When orthorhombic lead monoxide (PbO) [Cmce, No. 64] is calculated with r2SCAN+rVV10 (remark: doubtful), the theoretical energy band gap is 2.0 eV. Measurements on PbO (phase not stated) find a band gap of 2.8 eV.
We ran PBE+D3 on wurtzite CdTe [P63mc] and found that its harmonic mean of the directional hole effective masses is 0.172 m_e, its isotropic shear modulus μ (Hill approximation) is 12.08 GPa, its aggregate Young's modulus Y (VRH) is 32.85 GPa, its C11 is 56.03 GPa and its C12 is 33.12 GPa. When CdTe (F-43m) is measured, the hole mass is 0.72 mₑ (of the heavy hole) and the shear modulus is 14.2 GPa. When CdTe (zincblende, F-43m) is measured, the Young's modulus is 37 GPa.
We ran LDA on BN [Fmm2] (-3% uniaxial strain along [001]) and found that its softest optical mode frequency at q = 0 (negative if unstable) is 718.1 cm⁻¹.
When GaSbSeTe2 [Imm2] (+1% uniaxial strain along [001]) is calculated with PBEsol (remark: doubtful), the D(E) averaged from about 0.2 eV below to about 0.2 eV above E_F is 0.348 states/eV per atom.
When tetragonal YInSnMoS₈ [I4̄m2, No. 119] (external pressure of 3 GPa) is calculated with vdW-DF2, the cell volume per atom is 27 Å3/atom.
When trigonal WMoSe₃Te [P3m1, No. 156] ([112̄0] axis strained uniaxially by -2.25%) is calculated with GW (G0W0 from PBE) (remark: doubtful), the theoretical lowest direct bandgap is 1.330 eV.
When tetragonal Cu₂NiO₃ [P4₂/mmc, No. 131] is calculated with LDA (remark: without LO-TO splitting), the highest-frequency Γ mode without LO–TO splitting is 636 cm⁻¹.
We ran GW (G0W0 from PBE) on orthorhombic Hf₃TiO₈ [Cmmm, No. 65] and found that its theoretical energy band gap is 3.2 eV.